- gallium monosulfide (R3m): r2SCAN+D3 wavenumber of the most intense Raman band in the region above 50 cm⁻¹ 190 cm^-1, differential Raman cross-section per unit volume of the most intense peak above 50 cm⁻¹ 1888.1 10⁻⁹ per cm and steradian, combined scattering efficiency of all Raman peaks above 50 cm⁻¹ (longitudinal optical phonons omitted) 3205.8 10⁻⁹ per cm and steradian, fraction of the total integrated Raman intensity in the strongest peak 59 %, frequency of the highest optical mode at q = 0 neglecting LO–TO splitting 367 cm^-1; vs measured: GaS (3-layer polytype, R3m): highest zone-centre phonon 358.7 cm⁻¹ (nanostructure, Raman)
- hexagonal close-packed zirconium: phonons alone in r2SCAN, at 300 K r2SCAN electron mean free path at 300 K, including any spin-orbit correction 3.9 nm, intrinsic (phonon-limited) resistivity ρe-ph at T = 300 K (r²SCAN plus SOC correction, if any) 42.15 μΩ cm
- Zn2GeS4 (I-42m): r2SCAN crystal density 3.70 g/cc, signed distance to the hull of all other phases (positive above) 7 meV/atom, E_coh per atom 3.39 eV/atom
- Ti3MgN4 (Cmmm): r2SCAN with the coupling to phonons γ (r2SCAN, with SOC correction if any) 9.21 mJ/(mol K²)
- Y3SiTe2 (Immm): r2SCAN+rVV10 crystal density 5.48 g/cc, signed distance to the hull of all other phases (positive above) 20 meV/atom, E_coh per atom 5.25 eV/atom, electronic DOS g(EF) 0.33 per eV per atom
- Sc2Y2O (P4/mmm): r2SCAN ρ(300 K) for 8 nm × 8 nm wire (r2SCAN, SOC-corrected where applicable) 56.8 μΩ cm, r2SCAN Drude scattering time τ of electrons at 300 K, including any SOC correction 7.3 fs, phonon-limited resistivity at 77 K from the Ziman formula (r2SCAN, including any spin-orbit correction) 10.43 μΩ cm, plasma frequency (r2SCAN, with any SOC correction) 3.35 eV, temperature coefficient of the phonon-limited resistivity at 300 K 0.357 % per K, r2SCAN electrical resistivity anisotropy ratio (max/min, including any SOC correction) 1.41
- perovskite calcium hafnium oxide: BSE on r2SCAN X-ray linear dichroism (XLD) at the oxygen K edge 1.79 Mb, E_CBM − E_peak for the first O K-edge XANES peak (BSE) 0.7 eV
- VPt3 (Pm-3m), start: r²SCAN: G0W0@r2SCAN G0W0 quasiparticle lifetime of electrons 2 eV above the Fermi level 3.1 fs, G0W0 electron inelastic scattering length at 2 eV 1.1 nm, quasihole lifetime at 2 eV from one-shot GW 4.9 fs, G0W0 hole inelastic mean free path at 2 eV 2.1 nm, G0W0 electron inelastic scattering length at 5 eV 1.1 nm, majority-to-minority spin ratio of the inelastic mean free path of 2 eV electrons in the G₀W₀ approximation 3.1
- Sr6MgZrB6O18 (R-3), (11-20) slab: r2SCAN surface energy σ 0.94 J/m^2
- ZnCu2SiTe2Se2 (C2), temperature: 300: r2SCAN κL along the highest-κ direction at 300 K (r2SCAN, BTE) 4.31 W/mK, lattice contribution to the thermal conductivity at 300 K (directional average, single isotope per element, r2SCAN + BTE) 3.84 W/mK, four-phonon (4ph) share of scattering among the phonons responsible for heat transport at 300 K from the Peierls–Boltzmann equation in r2SCAN 14.0 %, MFP below which phonons contribute 50% of κ_lat at 300 K (r²SCAN, BTE) 92.2 nm, κL along a at 300 K (BTE, r2SCAN) 3.32 W/mK, lattice thermal conductivity along the b axis at 300 K (BTE, r2SCAN) 3.78 W/mK
- Sc3SbTe2 (R-3m): r2SCAN mean atomic volume 25.6 Å3/atom
- VTaO5 (Pnma): r2SCAN bulk modulus B0 124 GPa
- Ni2Gd2O5 (P4/mmm): r2SCAN crystal density 8.40 g/cc, signed distance to the hull of all other phases (positive above) 222 meV/atom, E_coh per atom 5.87 eV/atom
- Ba2Al3Ge (Pmm2), (110) surface: r2SCAN WF 3.02 eV
- NbOsB (Pbam), (110) surface: r2SCAN WF 3.90 eV
- rock-salt CaS (Fm-3m): r2SCAN κL along the highest-κ direction at 300 K (r2SCAN, BTE) 27.07 W/mK
- Ga2MgN2 (R-3m): strained cells' levels (r2SCAN, without spin-orbit coupling) hole deformation potential Ξh 5.1 eV
- KZn2BO3Cl2 (R32): r2SCAN magnetic moment 0.00 Bohr magnetons per atom
- Ca7Tl3O2 (Cmmm), (010) surface: r2SCAN+rVV10 WF 3.20 eV
- Sn3Ba2O8 (C2/m): r2SCAN computed Eg 2.85 eV
- Mg2Si2As3P (C2): r2SCAN κL along the highest-κ direction at 300 K (r2SCAN, BTE) 18.34 W/mK
- AlCdAgTe3 (Cc): r2SCANh static dielectric constant κ 9.7
- Bi2Ca2Se5 (P-3m1): HSE06 computed Eg^dir 1.86 eV, crystal density 5.64 g/cc, signed distance to the hull of all other phases (positive above) 13 meV/atom
- LiSiB (P63mc): r2SCAN+rVV10 magnetic moment 0.00 Bohr magnetons per atom
- HfCa6S8 (Fm-3m): an optimally tuned hybrid (PBE-based, with a spin-orbit correction) min. direct gap minus Eg (optimally tuned hybrid DFT) 0.00 eV
- Pt2MoSi3 (Pmc21): r2SCAN mean atomic volume 14.7 Å3/atom; vs measured: volume 14.57 Å³/atom (293 K, diffraction)
- Au4Pd2Sr (I4/mmm), (101) slab: r2SCAN WF 3.32 eV
- V4SrO9 (P4/n): r2SCAN+U MFP above which phonons contribute half of κL at 300 K from the Boltzmann transport equation with r²SCAN+U 53.3 nm, relative weight of four-phonon processes in the scattering of heat-conducting phonons at 300 K (r2SCAN+U Boltzmann transport) 7.1 %
- In3AgP2Te2 (P-4m2): r2SCAN+rVV10 crystal density 5.47 g/cc, signed distance to the hull of all other phases (positive above) 25 meV/atom, E_coh per atom 3.22 eV/atom
- PrNHCl (P63mc): rev-vdW-DF2 (remark: 4f levels left out) computed Eg 3.52 eV
- CdBaF4 (I41/amd): r2SCAN+rVV10 formation energy from the elements -3.31 eV/atom
- GaSbS4 (P2/m): HSE06 computed Eg^dir 1.49 eV